First-principles data

r2SCAN+U gives LiV2O5 (P4/nmm) a ρ of 2.95 g/cm3 and a formation energy ΔE_cp relative to the most competing phases of 63 meV per atom. DFT-r2SCAN predicts that LiFeS2 (R3m) has a ρ of 2.66 g/cm3 and an E_coh per atom of 3.86 eV atom⁻¹. r2SCAN+rVV10 gives K2Ca(CO3)2 (R-3m) a V/N of 13.4 Å3/atom. As measured, it has a volume of 13.80 Å³/atom (diffraction). DFT-r2SCAN gives La2CeAs3 (I4/mmm) (remark: the magnetic order is undecided) a maximum local magnetic moment of 0.94 μB, a magnetization of 0.06 T, an unsigned degree of spin polarisation at E_F of 81 % and a lowest energy among non-FM spin configurations, referenced to FM of -1 meV per magnetic atom. r2SCAN+rVV10 predicts that BiTeBr (Pnma) has a V/N of 33.5 Å3/atom. DFT-r2SCAN gives LiMnSe2 (R3m) a ρ of 3.83 g/cm3, a formation energy ΔE_cp relative to the most competing phases of 177 meV per atom, an E_coh per atom of 3.31 eV atom⁻¹ and a Fermi-level density of states of 0.53 per eV per atom. r2SCANh predicts that Pb2ZrSnO6 (R3m) has a net spin moment of 0.00 μB/atom. DFT-PBEsol predicts that K2Ba2W3O12 (P1) has a net spin moment of 0.00 μB/atom. DFT-r2SCAN gives Au4In3Sn5 (P21) a G of 18 GPa and a Young's modulus of 50 GPa. DFT-r2SCAN gives Sc2CrFeSi2 (P21/m) (spin polarisation off) an enthalpy of formation of -0.43 eV atom⁻¹. DFT-r2SCAN predicts that NiFeCr4S8 (P2/m) has a maximum local magnetic moment of 3.36 μB and a magnetization of 0.00 T. DFT-r2SCAN predicts that BaU2O7 (I41/amd) has a ρ of 7.84 g/cm3, a formation energy ΔE_cp relative to the most competing phases of -15 meV per atom and an E_coh per atom of 6.66 eV atom⁻¹.